Calculated properties

Compound & Symmetry & Case & Method & Remark & Result & experiment \\
\hline
ordered PbHgS₀.₅Se₁.₅ & P3m1, No. 156 & - & GGA-PBEsol & - & average electron effective mass 0.23 m_0 & - \\
PtNi₃Cu₃Al & R3m, No. 160 & - & mBEEF & doubtful: it includes the strain energy of another functional's geometry & ΔE_f -0.2 eV per atom & - \\
Pb₂SiS₄ & Ama2, No. 40 & - & SevenNet-0 (machine-learned potential) & - & cell volume per atom 26 Å³/atom & Pb2SiS4 (P21/c): volume = 24.43 Å³/atom (diffraction) \\
Sr4Zr3O10 & I4/mmm & +3% uniaxial strain along [100], other dimensions held & GGA-PBEsol & - & average electron effective mass 0.52 m_0 & - \\
HfZr₂Rh₃ & Immm, No. 71 & - & OFR2 & - & cell volume per atom 18 Å³/atom & - \\
Mn₅Ga₂Al & I4/mmm, No. 139 & - & r2SCAN meta-GGA & not the ground state; doubtful: it relaxed to a cell whose proportions differ from the given one's by over 8% & cell volume per atom 14 Å³/atom & - \\
YAg₄In & Cmmm, No. 65 & - & PET-OMat-S (machine-learned potential) & - & ΔE_f -0.2 eV per atom & - \\
ordered SnVS₀.₅Se₃.₅ & P3m1, No. 156 & - & rev-vdW-DF2 & - & calculated band gap 0.0 eV & - \\